Calculated properties

Within r2SCAN, the (010) surface of HfTiS4 in Cmmm (12.6 Å film) is found to have a mean nearest-neighbour (NN) spacing of 2.404 Å, a z_max − z_min of the slab's atomic positions of 11.84 Å and a minimum nearest-neighbour distance of 2.334 Å.
A two-dimensional (2D) nanosheet of beta-GaSe (1 layer) was studied in GLLB-SC, where its orientationally averaged effective hole mass (harmonic average) equals 3.032 m_e.
The (11-20) surface of CoFe in P-6m2 (8.7 Å film) was studied in r2SCAN, where its total magnetic moment per atom equals 2.42 μB per atom.
Within PBEsol, the neutral O vacancy in 2H delafossite AlCuO2 (32-atom cell, from the pure elements) is found to have a ΔE_f of 5.66 eV.
Within PBE, InO6Sc2Y in R3 is found to have an electron effective mass of 0.56 m_e.
Within rev-vdW-DF2, BiNa3Se4 in I-43m is found to have a calculated largest gap near E_F of 1.768 eV and a calculated energy of the lowest unoccupied state relative to the highest occupied state of 0.061 eV.
Within PBE, the (001) facet of Mo2W in Fmmm (20.2 Å film) is found to have a surface energy γ of 2.91 J m-2.
The (110) facet of AlSiY in Cmcm (3.7 Å film) was studied in PBEsol, where its density of states N(E) averaged over approximately E_F ± 0.2 eV equals 0.793 states/eV per atom.
Within PBE, CsNiCl3-type Br3CdCs is found to have a volume per atom of 37.6 A^3/atom. When Br3CdCs (P63mc) is measured, the volume is 34.87 Å³/atom (293 K, diffraction).
Within PBE, the (11-20) facet of hexagonal Li3P in P6_3/mmc (8.5 Å film) is found to have a mean nearest-neighbour (NN) spacing of 2.443 Å, a z_max − z_min of the slab's atomic positions of 6.586 Å and a minimum nearest-neighbour distance of 2.340 Å.
Within PBEsol, the (010) surface of GeSi2N4 in P21/m (7.4 Å film) is found to have a CBM depth below vacuum of 4.89 eV.
Within HSE06, the (11-20) surface of ilmenite-type MgSnO3 in R-3 (10.6 Å film) is found to have a CBM depth below vacuum of 5.04 eV.